Calculated properties

At the DFT (r2SCAN) level, Cu1 Ga2 La1 Rh1 (space group P4/nmm, no. 129) shows a mean atomic volume of 18.7 Å³ per atom.
At the r2SCAN+rVV10 level, ordered K₀.₅Li₀.₅AgI₂ (space group I222, no. 23) shows an Ag–I nearest-neighbor distance of 2.72 Å, a Li–I nearest-neighbor distance of 2.74 Å and a K–I nearest-neighbor distance of 3.56 Å.
At the hybrid DFT (HSE06) level, Mn3 O14 P4 (space group P1̄, no. 2) shows a calculated lowest direct bandgap of 0.66 eV.
According to DFT (r2SCAN), Au2 Dy1 Si2 (space group I4/mmm, no. 139) has a mean atomic volume of 18.3 Å³ per atom. When it is measured, the volume is 18.06 Å³/atom (diffraction).
At the hybrid DFT (HSE06) level, F6 Na1 Ti1 Tl2 (space group I4/mmm, no. 139) shows a calculated lowest direct bandgap of 2.66 eV and a calculated E_g (with SOC) of 2.37 eV.
According to DFT (r2SCAN), Ce1 Na8 O18 Si6 (space group R3̄m, no. 166) has a shear elastic modulus of 42.4 GPa, a Young's modulus of 110 GPa, a Poisson's coefficient ν of 0.30, a D_calc of 3.07 g/cc, a bulk modulus −V(∂P/∂V) of 93.2 GPa and a universal anisotropy index A^U of 0.05.
At the DFT (r2SCAN) level, In1 Y2 Zn6 (space group P3̄m1, no. 164) shows a wavelength of the reflectance dip of 480 nm and a reflectivity at the dip wavelength of 53 %.
According to DFT (r2SCAN), Ni2In-type BaF₂ has a Ba–F nearest-neighbor distance of 2.54 Å.